B4N3P (No. 156)
functional: DFT (LDA)
mean density of states in a window of roughly ±0.2 eV centred on E_F: 0.070 states/eV per atom

LiYZnP2 (Pmmm)
functional: PET-OMAD-S (machine-learned potential)
E_form: -0.8 eV atom⁻¹

Co3Ni2Ag intermetallic (No. 164)
functional: EAM (force field)
cell volume per atom: 12 A^3/atom

rock-salt InN (Fm-3m)
functional: DFT (PBE)
remark: doubtful: so small a gap may close between the k-points
calculated band gap: 0.0 eV
experimental value: InN (P63mc): band gap 0.7 eV (photoluminescence)

zinc hafnium tin oxide (Zn2HfSnO6) (No. 146), +0.8% biaxial strain parallel to (11-20)
functional: DFT (PBEsol)
out-of-plane strain normal to (11-20): -0.696 %

4H-zinc sulphide, initial structure: P63mc
functional: DFT (PBEsol)
E_form: -0.9 eV atom⁻¹
experimental value: ZnS (phase not stated): formation enthalpy -205.18 kJ/mol (298.15 K)

rock-salt niobium monocarbide (No. 225)
functional: AM05
remark: without LO-TO splitting
highest optical phonon frequency at Γ: 546 cm-1
experimental value: zone-centre TO phonon 17 THz (zone-centre optical mode, TO and LO not distinguished)

Pb3GeSn2 (No. 156), at a pressure of 6 GPa
functional: DFT (r2SCAN)
cell volume per atom: 32 A^3/atom

InGaNSb (P3m1), +1% biaxial strain in the (0001) plane
functional: DFT (PBEsol)
cell volume per atom: 22 A^3/atom

lithium indium scandium oxide (Li2InScO4) (No. 164)
functional: DFT (PBEsol)
remark: doubtful
hole eff. mass (directional harmonic avg.): 1.437 mₑ

aluminum niobate (AlNbO4) (No. 2)
functional: DFT (PBEsol)
frequency of the lowest Γ-point optical mode (negative values denote imaginary frequencies): 81.27 cm-1
average high-frequency dielectric constant: 4.535
long-wavelength refractive index n_∞ averaged over polarisation directions: 2.130

Zr3Si3N8 (No. 6)
functional: HSEsol
calculated band gap: 3.0 eV

Ti2Nb3N5 (R-3m), -0.5% biaxial strain in the (11-20) plane
functional: DFT (PBE)
out-of-plane strain normal to (11-20): 0.401 %

In3AlAs3Bi (No. 38)
functional: PET-OMat-S (machine-learned potential)
cell volume per atom: 30 A^3/atom

Al2SeS, isolated sheet
functional: DFT (r2SCAN)
ionisation energy: 6.2 eV

SnAl7 intermetallic (No. 123)
functional: DFT (PBE)
bulk modulus K: 63 GPa